Simulation summary

| Crystal | Symmetry | Case | observed | Method | Result |
|---|---|---|---|---|---|
| BeGeAs2 | I-42d | temperature: 300, mass of: Be, mass: 112.4 | - | Boltzmann equation in r2SCAN, with Be's mass set to 112.4 | relative coherence contribution to the lattice thermal conductivity at 300 K (BTE, r2SCAN, one element's mass changed) 0.76 %; four-phonon contribution to the total scattering rate of heat-carrying phonons at 300 K with one element's mass modified (BTE, r2SCAN) 6.6 %; mean free path Λ$_{50}$ at which the normalized cumulative κ$_{lat}$ reaches 0.5 (r²SCAN BTE, one element's mass modified, T = 300 K) 434.7 nm; κ$_{ph}$,a (300 K, r2SCAN BTE, modified mass for one atomic species) 27.78 W/m-K; κ$_{L}$ along b at 300 K (r2SCAN, phonon BTE, modified mass for one element) 27.78 W/m-K; c-axis lattice thermal conductivity at 300 K from the Boltzmann transport equation in r2SCAN with the atomic mass of one element altered 26.90 W/m-K |
| Hf$_{2}$IrN$_{2}$ | I4/mmm | (001) face | - | r2SCAN | vacuum work function 2.13 eV |
| C$_{3}$Hf$_{2}$Nb$_{2}$ | R$\bar{3}$m | spin-orbit: if heavy | - | Ziman's formula (on r2SCAN's electron-phonon coupling, with PBEsol's spin-orbit correction) | phonon-limited TCR at 300 K (r2SCAN, including any SOC correction) 0.466 % per K |
| BiSb$_{3}$Te$_{6}$ | R3m | - | BiSb3Te6 (alloy, R-3m): band gap 0.17 eV (FTIR absorption edge) | r2SCAN+rVV10 | computed band gap 0.39 eV |